PBE run on Pb3Zr2SnO9 in Amm2 finished: effective mass of electrons = 0.39 m₀
BKS (force field) run on high quartz (SiO2), uniaxial [1-100] strain of +0.75% finished: cell volume per atom = 13.8 A^3/atom; vs observed: unstrained SiO2 (P6222): volume 13.23 Å³/atom (diffraction)
r²SCAN run on one-dimensional long-period superstructure PdCu3 in P4/mmm, P = 4.5 GPa finished: cell volume per atom = 12.1 A^3/atom; vs observed: PdCu3 (P4mm) at ambient pressure: volume 12.61 Å³/atom (diffraction)
HSE06 run on Ga2ZrWO8 in Amm2 finished: computed bandgap = 4.86 eV
LDA run on ScGaAlInO6 in R3, +0.75% uniaxial strain along [0001] finished: computed bandgap = 3.28 eV
PBE+U run on ordered CaZr0.5Ti0.5O3 in I4/m (remark: doubtful) finished: effective mass of electrons = 1.09 m₀
LDA run on Cu5NiSn2 in Pmm2, uniaxial [010] strain of +1.6% finished: D(E) averaged from about 0.2 eV below to about 0.2 eV above EF = 0.357 states/eV per atom
PBEsol run on PbSnSe2 in Pmmm, on the lattice of PbSnS2 finished: K0 = 82 GPa
PBEsol run on wadsleyite (Mg2SiO4), uniaxial [001] strain of -0.5% finished: E_strained − E_unstrained = 0.167 meV atom⁻¹, uniaxial stress σ (positive in tension) = -1.103 GPa
SevenNet-l3i5 (machine-learned potential) run on InAl3O6 in R-3 finished: G_VRH = 99.41 GPa, Young's modulus (Voigt–Reuss–Hill average) = 249.6 GPa, C11 = 376.0 GPa, C12 = 131.5 GPa, C13 = 63.12 GPa, C33 = 291.6 GPa
revPBE run on NaMnP in P4/nmm finished: D(E) averaged from about 0.2 eV below to about 0.2 eV above EF = 0.498 states/eV per atom, DOS spin polarization near EF = -33.58 %, highest spin magnetic moment among all atomic sites = 1.407 μB; vs observed: ordered moment 3.63 μB (for Mn, at 15 K, by neutron diffraction)
rev-vdW-DF2 run on ordered Ge0.5Si0.5C in P-6m2, P = 6 GPa finished: relative volume variation = -12.69 %
MACE-MPA-0 (machine-learned potential) run on Ca2ScTaO6 in Pmm2 (remark: without LO-TO splitting) finished: highest Γ-point phonon frequency = 794 cm^-1
vdW-DF-cx run on 4H-Au, uniaxial [0001] strain of +1.5% (remark: doubtful: the k-mesh, or the interpolation on it, may be too coarse) finished: D(E) averaged from about 0.2 eV below to about 0.2 eV above EF = 0.292 states/eV per atom
PBEsol run on LiTaF3 in P63/mmc, uniaxial [1-100] strain of -2.4%, laterally clamped finished: computed bandgap = 0.00 eV
PBEsol run on ordered Sn0.5Ge0.5Se2 in Cmmm finished: lowest optical phonon frequency at Γ (imaginary shown as negative) = -83.33 cm^-1
PBE+D3(BJ) run on In2Al3PAs4 in Cm finished: effective mass of electrons = 0.08 m₀
PET-OMat-S (machine-learned potential) run on sarcopside-type Ni3P2O8, uniaxial [010] strain of +1% finished: cell volume per atom = 11.1 A^3/atom; vs observed: unstrained Ni3P2O8 (P21/c): volume 10.65 Å³/atom (diffraction)
PBEsol run on TiO2 in P3121 finished: enthalpy of formation = -2.98 eV atom⁻¹; vs observed: TiO2 (rutile, P42/mnm): formation enthalpy -225 kcal/mol, or -3.252 eV/atom (298 K)
LDA run on Zr2CN in P4/mmm, uniaxial [100] strain of +2.25% finished: lowest optical phonon frequency at Γ (imaginary shown as negative) = 214.2 cm^-1
MACE-MPA-0 (machine-learned potential) run on ordered GeSe0.5Te0.5 in P4/mmm finished: cell volume per atom = 24.9 A^3/atom
MACE-MPA-0 (machine-learned potential) run on CeLaZn4 in Imm2 (remark: without LO-TO splitting) finished: highest Γ-point phonon frequency = 155 cm^-1
PET-OMat-S (machine-learned potential) run on IrRhAl2 in P4/mmm, biaxial ε∥ = +1%, (001) plane finished: cell volume per atom = 13.7 A^3/atom
PBE run on CuPt-ordered InP0.5As0.5, (0001) plane strained biaxially by +2%, remaining dimensions unchanged finished: lowest optical phonon frequency at Γ (imaginary shown as negative) = 47.48 cm^-1